Simulation summary

Q: What does PBEsol give for A-type Y₂O₃ (+3% biaxial strain in the (11-20) plane, other dimensions held) (remark: without LO-TO splitting)?
A: The top optical phonon is 469 cm⁻¹.
Measurements on unstrained Y2O3 (Ia-3) find a highest zone-centre phonon of 592 cm⁻¹ (powder, Raman).

Q: What does r²SCAN+rVV10 give for In4P3As (P3m1)?
A: The theoretical band gap is 0.78 eV.

Q: What does PBE give for Cd₃BaSe₄ (Pm3̄m, #221)?
A: The volume is 28.0 Å³ per atom.

Q: What does PBE give for In₂Sc₂YN₅ (R3̄m, #166) (+1.6% biaxial strain in the (0001) plane)?
A: The hole mass (harmonic mean over directions) is 0.423 m_e.

Task: estimate the PBE result for Al₂Ti₅C₃ MAX phase (+1% uniaxial strain along [0001]).
Answer: density of states within about 0.2 eV of the Fermi level 0.324 states/eV per atom, energy relative to the unstrained cell 1.104 meV/atom and uniaxial stress, positive in tension 2.585 GPa

Task: estimate the MACE-MPA-0 (machine-learned potential) result for La2CuGa (P4/mmm).
Answer: lowest optical phonon at the zone centre (negative if imaginary) 58.77 cm⁻¹

Task: estimate the revPBE result for Zr₅C₂N₃ (C2/m, #12).
Answer: volume 12.7 Å³ per atom

Q: What does LDA give for NiPtIrFe (P2/m, #10) (on the lattice of FeCoPtNi)?
A: The density of states within about 0.2 eV of the Fermi level is 1.281 states/eV per atom, the mean Fermi velocity is 3.170 10⁵ m/s, the spin polarisation near the Fermi level is -6.14 % and the largest spin moment on one atom is 2.041 μB.

Task: estimate the r2SCAN result for W2MoSi6 (C2/m) (remark: without LO-TO splitting).
Answer: top optical phonon 454 cm⁻¹

Task: estimate the PBEsol+D3(BJ) result for a 2D slab of Bi₄CdSnTe₈ (remark: doubtful).
Answer: ionization potential 5.35 eV

Q: What does PBE give for β-Ge₃N₄ (-1.5% biaxial strain in the (0001) plane) (remark: doubtful: it includes the strain energy of another functional's geometry)?
A: The energy relative to the unstrained cell is 20.87 meV/atom.

Task: estimate the PBE result for YLaS₃ (P3m1, #156) (remark: doubtful).
Answer: static permittivity 21.1

Task: estimate the PBE+D3(BJ) result for PtVSSe₃ (P3m1, #156) (+1.6% biaxial strain in the (0001) plane).
Answer: density of states within about 0.2 eV of the Fermi level 0.412 states/eV per atom, spin polarisation near the Fermi level 77.45 %, largest spin moment on one atom 1.329 μB, energy relative to the unstrained cell 4.330 meV/atom and mean in-plane stress, positive in tension 2.343 GPa

Task: estimate the PBEsol result for Al₂SrBaAs₂ (Pm, #6).
Answer: lattice constant a 5.359 Å, lattice constant b 4.196 Å, lattice constant c 7.208 Å, density 4.392 g/cm³, mean distance to the nearest neighbour 2.770 Å and β of the conventional cell 90.42 °

Q: What does SevenNet-0 (machine-learned potential) give for NbTi₂ZrO₈ (P1̄, #2)?
A: The bulk modulus is 196 GPa.

Task: estimate the HSE06 result for a 2D slab of FeCl₃.
Answer: theoretical smallest direct gap 3.076 eV and largest spin moment on one atom 4.092 μB

Task: estimate the LDA result for SnSeS (P1, #1) (+0.5% biaxial strain in the (001) plane).
Answer: volume 23.2 Å³ per atom

Q: What does PET-OMat-S+D3(BJ) (machine-learned potential) give for InAgK₂F₆ (Fm3̄m, #225)?
A: The longitudinal speed of sound in a polycrystal is 3.876 km/s, the transverse speed of sound in a polycrystal is 1.521 km/s and the elastic Debye temperature is 196.5 K.

Q: What does HSE06 give for ZrSiO₄ (Ima2, #46) (at 3 GPa)?
A: The theoretical smallest direct gap is 5.992 eV.

Q: What does MACE-MPA-0 (machine-learned potential) give for VNb₃C₂ (P3m1, #156)?
A: The lowest optical phonon at the zone centre (negative if imaginary) is 63.40 cm⁻¹.

Q: What does AM05 give for ScGaN2 (Fd-3m)?
A: The energy relative to the P4/mmm order is -54.17 meV/atom.

Task: estimate the HSE06@PBE result for Y₃Si₆N₁₁ (P4bm, #100) (at 12 GPa).
Answer: theoretical smallest direct gap 4.622 eV

Task: estimate the PBE result for Fe₂BiAlO₆ (R3, #146).
Answer: net moment 0.00 μB per atom

Task: estimate the r2SCAN result for ordered PbS₀.₂Te₀.₈ (I4/mmm, #139) (remark: doubtful: it includes the strain energy of another functional's geometry).
Answer: energy of formation -0.52 eV per atom